Calculated properties

According to PBE0, Co(In) in 2H-CuInO₂ (substituted fraction x = 1/8) has a theoretical widest gap in the density of states around EF of 2.659 eV and a theoretical energy gap between occupied and unoccupied states of 2.659 eV.
At the B3LYP level, V(C)[0] (site 2 of 2) in HfC (hafnium carbide) [P6₃mc] (32-atom supercell) (remark: doubtful: the moment doesn't fit the electron count, so bands are partly filled on this k-mesh) shows a theoretical widest gap in the density of states around EF of 1.298 eV, a theoretical energy gap between occupied and unoccupied states of 0.000 eV, a total spin moment per cell of 0.502 μB and a largest atomic spin magnetic moment of 0.047 μB.
According to HSE06@PBE, Li₂TaNbO₆ (lithium tantalum niobium oxide) [R3] has a theoretical widest gap in the density of states around EF of 5.508 eV and a theoretical energy gap between occupied and unoccupied states of 5.508 eV.
At the AM05 level, 15R-SiC shows a theoretical widest gap in the density of states around EF of 1.815 eV and a theoretical energy gap between occupied and unoccupied states of 1.815 eV. In the lab, it shows a band gap of 2.99 eV (15R, indirect).
At the SCAN level, Si substituting for I in LiIO3 [P3] (1 in 6) shows a theoretical widest gap in the density of states around EF of 3.762 eV and a theoretical energy gap between occupied and unoccupied states of 0.000 eV. Experimentally, undoped LiIO3 (P63) has a band gap of 4.43 eV (experimental indirect gap at room temperature).
According to mBJ, Cd(In) (site 2 of 2) in In₅BN₆ [P31m] (substituted fraction x = 1/15) has a theoretical widest gap in the density of states around EF of 1.252 eV and a theoretical energy gap between occupied and unoccupied states of 0.000 eV.
According to HSEsol, B(Si) in MgHfSi₂O₇ [C2] (substituted fraction x = 1/6) has a theoretical widest gap in the density of states around EF of 4.346 eV, a theoretical energy gap between occupied and unoccupied states of 1.836 eV, a total spin moment per cell of 1 μB and a largest atomic spin magnetic moment of 0.487 μB.
At the B3LYP level, Ba(Ca) in cotunnite-type CaH₂ (substituted fraction x = 1/8) shows a theoretical widest gap in the density of states around EF of 4.449 eV and a theoretical energy gap between occupied and unoccupied states of 4.449 eV.